crystal & space group & experiment & functional & calculated band gap [eV] \\
\hline
brannerite-type MgV2O6 & - & - & DD-RSH-CAM & 5.4 \\
MgZnBr4 & I41cd & - & r2SCAN & 4.4 \\
Ca2La3GeAs2N & Cmcm & - & r2SCAN & 0.0 \\
BaCa4Se5 & R-3m & - & HSE06 & 2.6 \\
chalcopyrite CuGaTe2 & I-42d & band gap 1.23 eV (chalcopyrite) & HSE06 & 1.3 \\
MgZn2O3 & P63mc & MgZn2O3 (alloy, P63mc): band gap 3.99 eV (film, optical transmission) & G0W0 with spin-orbit coupling & 3.7 \\
CoGe & Pnma & CoGe (P213): band gap 0 eV (metallic, no gap) & r2SCAN & 0.2 \\
Sr2CdP2 & Cmc21 & - & DD-r2SCANH with spin-orbit coupling & 1.9 \\
BiGe2O6 & P-31m & - & r2SCAN+rVV10 & 0.0 \\
Cu3Nb2O8 & P-1 & Cu3Nb2O8 (P-1): band gap 2.5 eV (film, 145 nm, 295 K, UV-vis absorption edge) & r2SCAN+U & 1.8 \\
GeWO4 & P-421m & - & r2SCANh & 1.0 \\
ZnTiN2 & P3m1 & - & r2SCANh & 2.0 \\
A-site-ordered spinel CuInCr4S8 & - & - & r2SCAN & 1.1 \\
AlZrTe3 & R3m & - & r2SCAN+D4 & 0.0 \\
BeSiAs2 & P-42c & - & DD-RSH-CAM with spin-orbit coupling & 1.4 \\
Cu(NH2)2 & C2/m & - & HSE06 & 2.9 \\